DFT results

formula & space group & system & theory & remark & result & experimental value \\
\hline
Zn3GeO4 & P1 & - & HSE06 hybrid DFT & - & calculated minimum direct band gap 3.251 eV; optical transition energy (median) 7.836 eV & - \\
monoclinic C3 Si2 & C2/m, No. 12 & uniaxial [100] strain of +1% & r2SCAN meta-GGA & - & d$_{max}$ from C to its first coordination shell 1.936 angstrom; avg. transverse strain ε$_T$ -0.136 % & - \\
orthorhombic NbWCoCu intermetallic & Pmm2, No. 25 & - & DFT (PBEsol) & - & density of states within about 0.2 eV of the Fermi energy 0.724 states/eV per atom; mean Fermi velocity ⟨v$_F$⟩ 3.497 10⁵ m/s & - \\
LaScO3 & P2/c & on the lattice of LaLuO3 & HSE06 hybrid DFT & - & calculated energy band gap 4.86 eV & unstrained LaScO3 (Pnma): band gap 6.0 eV (onset of optical conductivity) \\
rhombohedral manganese platinum telluride MnPtTe & R3m, No. 160 & uniaxial [1$\bar{1}$00] strain of -0.5% & r2SCAN meta-GGA & - & total magnetic moment per atom 0.00 μB/atom & - \\
orthorhombic calcium mercury oxide Ca$_2$HgO$_3$ & Immm, No. 71 & - & r2SCAN+D3(BJ) & - & softest optical mode frequency at q = 0 (negative if unstable) 76.81 cm-1; average high-frequency dielectric constant 5.242; directionally averaged long-wavelength refractive index 2.290 & - \\
cubic Pt$_7$Pb intermetallic & Fm$\bar{3}$m, No. 225 & - & DFT (PBEsol) & without LO-TO splitting & ω$_{max}$(Γ) 185 cm-1 & - \\
tetragonal lanthanum tungsten oxide LaWO$_4$ & I4$_1$/a, No. 88 & - & r2SCAN meta-GGA & - & mass density 7.483 g/cm³; mean nearest-neighbour distance 1.956 angstrom; lattice parameter a 5.449 angstrom; c-axis lattice parameter 11.56 angstrom; mean distance d$_{avg}$ of the 8 nearest atoms from the La site 2.514 angstrom & - \\
rhombohedral S1 Te1 Zn2 & R3m, No. 160 & - & r2SCAN meta-GGA & - & calculated energy band gap 0.76 eV & ZnS0.5Te0.5 (alloy): band gap 2.36 eV \\
hexagonal Ba1 Ge3 O4 & P$\bar{6}$2c, No. 190 & fixed BaSn$_3$O$_4$ cell & r2SCAN meta-GGA & - & m$_e$* 0.43 m₀ & - \\
B1 yttrium nitride & - & +1.6% biaxial (110) strain at constant perpendicular cell length & HSE06 hybrid DFT & - & calculated minimum direct band gap 1.578 eV; ΔE vs. the undeformed cell 9.400 meV atom⁻¹; mean in-plane stress σ$_∥$ (positive = tensile) 6.452 GPa & unstrained YN (Fm-3m): smallest direct gap 1.45 eV (powder, optical absorption edge) \\
tetragonal WFeNi$_6$ intermetallic & P4/mmm, No. 123 & - & PBEsol+DMFT & - & largest screened d-shell local moment in the paramagnetic phase 2.650 μB; max. instantaneous d moment 2.805 μB & - \\
NbAl4 & I4/m & - & PET-MAD-S 1.6 (machine-learned potential) & doubtful: the cell is unstable against strain in DFT & modulus of rigidity (Hill average) 57.88 GPa; modulus of elasticity (Hill average) 145.8 GPa; elastic stiffness constant C$_{11}$ 151.2 GPa; elastic stiffness constant C$_{12}$ 78.17 GPa; elastic stiffness constant C$_{13}$ 76.41 GPa; elastic stiffness constant C$_{33}$ 146.2 GPa & - \\
cubic Rh (rhodium) & Fm$\bar{3}$m, No. 225 & +2% biaxial (110) strain at constant perpendicular cell length & HSE06 hybrid DFT & - & density of states within about 0.2 eV of the Fermi energy 0.920 states/eV per atom; mean Fermi velocity ⟨v$_F$⟩ 7.704 10⁵ m/s; ΔE vs. the undeformed cell 22.10 meV atom⁻¹; mean in-plane stress σ$_∥$ (positive = tensile) 12.45 GPa & - \\
monoclinic HfZrAg$_8$ intermetallic & C2/m, No. 12 & - & r2SCAN meta-GGA & - & enthalpy of formation 0.01 eV/atom & - \\
tetragonal WCrIr$_6$ intermetallic & P4/mmm, No. 123 & - & PBEsol+DMFT & - & largest screened d-shell local moment in the paramagnetic phase 2.070 μB; max. instantaneous d moment 2.778 μB & - \\